| Crystal | Symmetry | Theory | Remark | ω_max(Γ) [1/cm] | measured |
|---|---|---|---|---|---|
| BiTa3O9 | P2_1/m, monoclinic | r2SCAN | without LO-TO splitting | 961 | - |
| strontium aluminate | C2, monoclinic | r2SCAN | without LO-TO splitting | 923 | - |
| BVO | Pbcn, orthorhombic | HSE06 | without LO-TO splitting | 951 | BiVO4 (monoclinic scheelite (clinobisvanite), C2/c): highest zone-centre phonon = 826 cm⁻¹ (powder, Raman spectroscopy) |
| Dy3CoO6 | Cmc21 | r2SCAN | without LO-TO splitting | 651 | - |
| ZnMoTeO6 | P2_12_12, orthorhombic | r²SCAN+D4 | without LO-TO splitting | 982 | - |
| AgCd2InS4 | Pmn2_1, orthorhombic | r2SCAN | without LO-TO splitting | 320 | - |
| rhombohedral bismuth(III) telluride | R-3m, rhombohedral | r²SCAN+D4 | without LO-TO splitting | 146 | highest zone-centre phonon = 134 cm⁻¹ (single crystal, 298 K, A1g Raman mode, bulk, Raman spectroscopy) |
| Ga2SnO4 | Ama2, orthorhombic | r2SCAN | without LO-TO splitting | 798 | - |